| compound | space group | expt. | method | V/N [Å³ per atom] |
|---|---|---|---|---|
| Ba₂MgB₂O₆ | R3̄m | volume = 12.38 Å³/atom (diffraction) | r2SCAN | 12 |
| Cd₂HgTe₃ | P3m1 | - | Stillinger-Weber (force field) | 34 |
| Cu2HfAs2 | P-3m1 | - | PBEsol | 17 |
| sodium indate | I4̄2d | - | optB88-vdW | 16 |
| Cu₈Co | I4/mmm | - | PET-OMat-S (machine-learned potential) | 12 |
| YZnIn₅ | P4/mmm | - | PET-OMAD-S (machine-learned potential) | 24 |
| CuGa₃Bi₂Te₂ | P4̄m2 | - | PBEsol | 29 |
| Zr₃Si | I4/mmm | - | PBEsol | 20 |